Computed values

Pb₂AlNbO₆ [No. 123], F replacing O (next to 2 Al), 16.7% F doping / DFT-PBEsol / unit-cell parameter a 3.977 Å / cell length c 7.790 Å / average bond length at the dopant site (2 nearest neighbors) 1.990 Å / relative change in volume per atom 1.626 %
NiCo2S4 [I41/amd], neutral S-on-Co antisite, 28-atom cell, from the pure elements / DFT (LDA) (remark: doubtful: it includes the strain energy of another functional's geometry) / E_form 2.21 eV
MgCdZn₆O₈ [No. 6] / AM05 / heat of formation -1.51 eV per atom
(111) nickel surface [No. 225], 10.2 Å thick / EAM (force field) / E_surf 1.44 J/m2 [measured: Ni (Fm-3m): mean surface energy 2.28 J/m² (solid-vapor surface)]
(001) CrB-type calcium monosilicide surface [No. 63], 11.7 Å thick / PET-MAD-S 1.6 (machine-learned potential) / E_surf 0.91 J/m2
WMoSTe₃ [No. 26], isolated sheet, 1 ML / vdW-DF-C09 (remark: doubtful) / electron affinity (EA) 3.72 eV
Si4SnGe3 [P-43m] / GFN1-xTB (tight binding) / volume per atom 24.0 Å³ per atom
FeSb2 [Pnnm] / DFT-r2SCAN / volume per atom 19.8 Å³ per atom [measured: volume 20.32 Å³/atom (diffraction)]
BAl3As4 [Amm2], Ge substituting for B, 1 in 4 / DFT-PBEsol / calculated E_LUMO − E_HOMO 0.000 eV
barium hydride chloride, thin film exposing the (100) face, ≈9 Å thick, Ba → Sr substitution at the outermost Ba sites / PBE+D3 / electron affinity (EA) 1.65 eV
TaP [P-6m2] / PET-OMAD-S (machine-learned potential) / volume per atom 15.5 Å³ per atom
(100) Ca₂Au₂Pb surface [No. 127], 4.0 Å thick / DFT-PBEsol / E_surf 0.90 J/m2
La₂TaSbO₈ [No. 8] / DFT-PBE (remark: doubtful) / directional harmonic mean hole mass ⟨1/m_h*⟩⁻¹ 2.297 m_e
(110) MgMnN₂ surface [No. 122], 8.0 Å thick / RPBE (remark: doubtful) / work function Φ 3.52 eV
GaAlAsSb [No. 160] / DFT (LDA) / calculated max. energy gap near E_F 0.428 eV / calculated E_LUMO − E_HOMO 0.428 eV
Sn₂SiGe₃ [No. 156] / DFT-PBE / calculated VBM–CBM gap 0.00 eV
TaMoS₄ [No. 187], W replacing Mo, 1 of 4 replaced / optB88-vdW / density of states N(E) averaged over approximately E_F ± 0.4 eV 0.335 states/eV per atom
In₄N₃P [No. 215], S replacing P, 1 of 4 replaced / DFT-PBEsol (remark: doubtful) / substitution energy E_sub -1.38 eV
(010) GaAl₃As₃Sb surface [No. 8], 10.2 Å thick / PBE+D3(BJ) / electron affinity (EA) 4.30 eV
HfTiSi [Cmcm], (001) surface, 4.3 Å film / DFT-PBEsol / E_surf 1.56 J/m2
InGaSe₂ [No. 160], isolated sheet, 2 monolayers / HSE06@PBE (remark: doubtful) / ionisation energy 6.07 eV
InGaS2 [R3m], sheet, 1 layer / HSE06@PBE (remark: doubtful) / ionisation energy 7.07 eV
Rb₂AgInBr₅Cl [No. 107] / DFT-PBEsol / heat of formation -1.26 eV per atom
(11-20) Pb₂SSe surface [No. 166], 8.6 Å thick / DFT (LDA) / calculated minimum direct band gap 1.206 eV [measured: bulk PbS0.5Se0.5 (alloy, Fm-3m): band gap 0.33 eV (300 K)]